First-principles data

r²SCAN (on a learned potential's structures, which DFT didn't relax again where its forces were small, with any size correction from that potential's own relaxations) run on Lu2Sn2O7 in Fd-3m finished: migration barrier for interstitial Cu = 1.65 eV
r2SCAN run on TaWSi4 in F222 finished: density = 9.51 g/cm³, energy above competing phases = 49 meV/atom, cohesive energy = 6.10 eV/atom, states at Fermi level = 0.22 per eV per atom
HSE06 run on Ruddlesden-Popper SrLa2Al2O7 finished: calculated least direct gap = 4.68 eV
r²SCAN+rVV10 run on HfBeBi in Cmcm, orthorhombic finished: net moment = 0.00 μB per atom
r2SCAN run on Ce2Ac2O7 in Fd-3m finished: volume = 16.8 Å³ per atom
r²SCAN+D4 run on GaAlS3 in P-3m1, trigonal finished: density = 3.21 g/cm³
VASP (PBE) run on Sb in Cu at 250 °C and −1.5 GPa (remark: positive pressure is hydrostatic tension) finished: solute-vacancy binding energy = 0.531 eV, attempt frequency = 3.14 THz, activation energy of the solute's diffusion = 1.48 eV, log10 of the solute's D in cm²/s = -16.31
r2SCAN run on Si: silicon with 1 B and 3 O added, and 1 Si removed, in charge state −1, structure 7cc999 finished: energy from the start = -1.05 eV
HSE06+D3 run on Zn2TeSe in P-4m2, tetragonal finished: net moment = 0.00 μB per atom
HSE06 run on Ca2SiS4 in Fd-3m, cubic finished: calculated least direct gap = 1.74 eV
r2SCAN run on Sn2TaO4Cl in P4/mmm finished: volume = 14.8 Å³ per atom
r2SCAN run on Ba4Al2Hf2O11 in P63/mmc, hexagonal finished: energy of formation = -3.41 eV per atom
Our DFT code (PBE) run on Zr on nitride planes Al·Al·Al·Al·Al·Al·Ga on GaN at −1.5% strain, In in channel plane 2 (remark: planes in order from the GaN) finished: sheet density = 10.2 10¹²/cm², mean barrier height = 1.93 eV, least buckling of a nitride plane = 0.60 Å, depth of the electron gas = 3.85 Å, subband splitting = 0.939 eV
r²SCAN+rVV10 run on TlCdCl3 in Pnma, orthorhombic finished: volume = 25.7 Å³ per atom [experimental value: volume = 26.44 Å³/atom (diffraction)]
PBE with harmonic transition-state theory and trapping run on dissolved hydrogen in iridium containing 50 parts per million titanium and held at 555 °C and −1.5 GPa (remark: positive pressure is hydrostatic tension) finished: log10 of the apparent D in m²/s = -9.667
r2SCAN run on (101)-oriented AcInGe surface in Imma, orthorhombic finished: surface energy = 0.72 J/m²
r2SCAN run on (0001)-oriented NaLa8H8S6 surface in R3m, rhombohedral, alternative slab cut finished: surface energy = 0.66 J/m²
r²SCAN+rVV10 run on Ir2InP2 in I4/mmm, tetragonal finished: net moment = 0.00 μB per atom
DD-RSH-CAM with spin-orbit coupling run on MgIn2Se4 in I-4, tetragonal finished: calculated band gap = 2.67 eV
Our DFT code (PBEsol) run on HfO2: monoclinic HfO2 with 1 O and 3 H added, in charge state −1, structure 81a263 finished: energy from the start = -2.24 eV
r2SCAN run on KSrLaF6 in Imm2, orthorhombic finished: energy of formation = -4.08 eV per atom
r²SCAN+rVV10 run on CsAgBr2 in P-4m2, tetragonal finished: density = 4.89 g/cm³, energy above competing phases = 35 meV/atom, cohesive energy = 2.95 eV/atom
VASP (PBEsol with hybrid band edges) run on BAs doped to 10^19.2 cm⁻³ with beryllium, grown at 725 °C in 10^−3.5 bar of hydrogen with the anion chemical potential a fraction 1 of the way from the anion-poor to the anion-rich limit, and subsequently annealed at 575 °C finished: log10 of the holes per cm³ = 19.20, supersaturation = 0.195 eV
RPBE run on (010)-oriented TbNiHg surface in Cmcm, orthorhombic (remark: relaxed again to a volume 11% larger than its try's) finished: adsorption energy of H by RPBE = 0.16 eV, adsorption energy of CH3 by RPBE = 1.27 eV, adsorption energy of H less that of CH3 by RPBE = -1.11 eV